With r²SCAN+D3(BJ), we obtain for Sn3Zr2S4Se6 in P3m1 a mean atomic volume of 25 Å³/atom.
With rVV10, we obtain for NbZrHfTe6 in P3m1 (+1.6% (0001) biaxial strain) a mean atomic volume of 31 Å³/atom.
With MACE-MPA-0 (machine-learned potential), we obtain for ScNa2O6Cl in R-3 a min. optical phonon freq. at Γ (imag. as negative) of -211.1 cm-1.
Calculations on InZr3Hf2 in P4/mmm with PBEsol (remark: without LO-TO splitting) yield a highest-frequency Γ mode without LO–TO splitting of 173 cm-1.
Calculations on Mo3Ti in Immm with AM05 yield an electronic DOS in a window of about ±0.2 eV centered on the Fermi energy of 0.646 states/eV per atom and an average Fermi velocity of 5.201 10⁵ m/s.
Calculations on Li2GeMoN4 in I-4 with MACE-MPA-0 (machine-learned potential) yield a compression modulus of 75 GPa.
Calculations on InIrFeHf in F-43m (-2.4% (110) biaxial strain) with HSE06 yield a ΔE vs. the undeformed cell of 26.16 meV atom⁻¹ and a mean biaxial stress (tension positive) of -11.49 GPa.
Calculations on SnCdPb3Te5 in R3m with HSE06 yield a calculated lowest direct bandgap of 0.876 eV.
With PBEsol, we obtain for Pd2Au3 in Immm (remark: without LO-TO splitting) a highest-frequency Γ mode without LO–TO splitting of 181 cm-1.
With SCAN, we obtain for perovskite AlTi3C an electronic DOS in a window of about ±0.2 eV centered on the Fermi energy of 0.558 states/eV per atom.
Calculations on PtMoNbTi in F-43m with HSE06 yield an electronic DOS in a window of about ±0.2 eV centered on the Fermi energy of 0.736 states/eV per atom, an average Fermi velocity of 3.927 10⁵ m/s, a Voigt–Reuss–Hill shear modulus of 90.94 GPa, a Young's modulus E in the Hill approximation of 240.7 GPa, a single-crystal elastic constant C11 of 361.4 GPa and a single-crystal elastic constant C12 of 159.7 GPa.
Calculations on strontium pyrotantalate in C2/m with WC yield a calculated lowest direct bandgap of 4.722 eV. Experiment gives Sr2Ta2O7 (Cmcm) a band gap of 4.6 eV (powder).
With PBEsol, we obtain for AuNb2C in R-3m (under biaxial strain of +1.5% in the (10-10) plane, other dimensions fixed) a calculated electronic band gap of 0.0 eV.
Calculations on Al2AuZr in P4/mmm with PBEsol yield a Debye temperature from elastic constants of 369.8 K.
With HSE06, we obtain for Mn3HfP2 in I4mm a net magnetization of 1.9 Bohr magnetons per atom.
Calculations on potassium aluminate in P63/mmc with SevenNet-l3i5 (machine-learned potential) yield a mean atomic volume of 12 Å³/atom. When KAlO2 (Pbca) is measured, the volume is 14.35 Å³/atom (diffraction).
With TM, we obtain for CdSrSi in I-4m2 an electronic DOS in a window of about ±0.2 eV centered on the Fermi energy of 0.537 states/eV per atom.
Calculations on SnZnNa2SeTe3 in Cm with optB88-vdW (remark: doubtful: it includes the strain energy of another functional's geometry) yield an E_f of -0.5 eV atom⁻¹.
Calculations on Al3Rh2Mn in P4/mmm with HSE06 yield a calculated electronic band gap of 0.0 eV.
Calculations on dicobalt nitride in Pnnm ([010]–[100] shear strain: +1.8%) with PBEsol+DMFT yield a largest persistent d-electron local moment in the paramagnet of 0.351 Bohr magnetons, a max. instantaneous d moment of 1.576 Bohr magnetons and a quasiparticle mass enhancement 1/Z of 1.655.
With r²SCAN+D3(BJ), we obtain for TaNaLi2S4 in P-42m a calculated lowest direct bandgap of 3.600 eV.
With PBEsol, we obtain for Ta4Ni2S11O in Cm an E_f of -0.9 eV atom⁻¹.
Calculations on AlScIn2N4 in Cmmm with PET-OMat-S (machine-learned potential) yield an E_f of -0.5 eV atom⁻¹.
Calculations on MnP-type palladium monosilicide (-3.6% (100) biaxial strain) with r2SCAN yield a maximum first-shell bond length around silicon of 2.779 Å and a (100) out-of-plane strain of 4.259 %.
With HSE06, we obtain for Fe2NiSi in Imm2 an electronic DOS in a window of about ±0.4 eV centered on the Fermi energy of 0.152 states/eV per atom, a spin polarisation in the vicinity of the Fermi level of 60.10 % and a largest atomic spin magnetic moment of 3.245 Bohr magnetons.
With MACE-MPA-0+D3(BJ) (machine-learned potential), we obtain for LiNa3Cl3Br in P4/mmm a compression modulus of 26 GPa.
Calculations on HfH2SeS in C2/m with r²SCAN+D3(BJ) (remark: doubtful: the cell may not be fully relaxed) yield a max. Γ phonon freq. (computed cell) of 4349 cm-1.
With PBEsol+U, we obtain for Cr2MgO5 in Cmcm (fixed MgV2O5 cell) a net magnetization of 0.5 Bohr magnetons per atom.
With r2SCAN, we obtain for In2ScGaN4 in Cmmm (remark: without LO-TO splitting) a highest-frequency Γ mode without LO–TO splitting of 644 cm-1.
Calculations on Al5C3N in P63mc (+1% uniaxial strain along [11-20], other dimensions held) with r2SCAN yield a static dielectric constant κ of 14.
Calculations on CoTiGe in P63/mmc (fixed MnCoGe cell) with HISS (remark: doubtful: the result may have an error that comes from the set-up or the analysis; without LO-TO splitting) yield a highest-frequency Γ mode without LO–TO splitting of 312 cm-1.
Calculations on ordered RuGe0.25Si0.75 in R3 with PET-OMat-S (machine-learned potential) yield a mean atomic volume of 14 Å³/atom.